r2SCAN+D4 gives CuNF (space group P-3m1) a volume of 12.6 Å³/atom.

r2SCAN predicts that Zn3V2O8 (space group R-3m) has a magnetic moment of 0.00 μB/atom.

r2SCAN predicts that the CeIr2Be2 (103) surface (space group I4/mmm) has a surface energy of 1.49 J/m2.

PBEsol, quasi-harmonic to first order gives SrGa2B2O7 (space group Cmcm) a mean linear thermal expansion at 300 K by PBEsol of 8.0 10⁻⁶/K, a mean linear thermal expansion from 300 to 1000 K by PBEsol of 9.3 10⁻⁶/K and a mean Grüneisen parameter at 300 K by PBEsol of 0.84.

r2SCAN predicts that Y2Pd2O7 (space group Fd-3m) has a formation energy of -2.15 eV/atom.

r2SCAN predicts that Ba3AlSnF5 (space group R3m) has a formation energy of -3.14 eV/atom.

r2SCAN+rVV10 gives Hf6SiBr12 (space group R-3) a volume of 26.4 Å³/atom.

VASP (PBE, rigid bands) predicts that a Ge5 film terminated by hydrogen on one side and hydrogen on the other with 5×10¹² excess electrons per cm² has a Stark shift of the gap of -42 meV.

Our DFT code (r2SCAN) predicts that InP:Zn (N_Zn = 10^16.72 cm⁻³, T_growth = 850 °C, anion share = 0.48) (remark: an upper limit) has a log10 of the compensating charge per cm³ of 12.

r2SCAN+rVV10 predicts that the Be4GaAsTe4 (010) surface (space group Imm2) (another cut) has a surface energy of 0.61 J/m2.

r2SCAN predicts that Ni3OsIr2Pt2 (space group P4/mmm) (remark: the magnetic order is undecided) has a magnetic moment of 0.42 μB/atom.

r2SCAN predicts that the AcTlSi (105) surface (space group Imma) has a work function of 3.59 eV.

PBE gives the WPt (001) surface (space group Pmma) a work function of 5.14 eV.

r2SCAN+rVV10 gives SrLuInO4 (space group Pnma) a volume of 13.4 Å³/atom.

Our DFT code (r2SCAN) gives GaP incorporating 50% InP and 10^19.24 magnesium atoms per cm³, grown at 1000 °C with anion share 0.8 under a hydrogen pressure of 10^−2 bar and subsequently heat-treated at 500 °C (remark: in holes, at the solubility limit) a log10 of the doping limit per cm³ of 19.37.

DD-r2SCANH with spin-orbit coupling predicts that matlockite-type BiOI has an excess of the least direct gap over the band gap by DD-r2SCANH of 0.08 eV.

HSE06+D3 gives TiCl2 (space group R-3m) (no spin) a calculated least direct gap of 1.70 eV and a density of 3.65 g/cm³. In the lab, TiCl2 (C6, P-3m1) shows a density of 3.13 g/cm³.

HSE06+D3 gives InOBr (space group Pmmn) a formation energy of -1.37 eV/atom.

r2SCAN gives Mg2Pt2GeSi (space group P21/m) a formation energy of -0.71 eV/atom.

r2SCAN gives MnP-type VAs (no spin) a calculated band gap of 0.00 eV. When VAs (Pnma) is measured, the band gap is 0 eV (metallic, no gap).

HSE with exact exchange tuned to Koopmans' condition for each design gives a hole in corundum-structured Al2O3 under strains of 0% and −1% a self-trapping energy of 0.697 eV, a hopping barrier of 0.124 eV, an optical depth of 2.52 eV and an energy left once the hole has gone of 0.000 eV.

PBE gives LaB6 (space group Pm-3m) a formation energy of -0.56 eV/atom. In experiments on it, the formation enthalpy is -400.4 kJ/mol (298 K, solution calorimetry in Pt).

rev-vdW-DF2 predicts that Na2CdBr2F2 (space group I4/mmm) has a magnetic moment of 0.00 μB/atom.

HSE06+D3 predicts that PbSnP2S6 (space group P21) has a calculated band gap of 2.42 eV.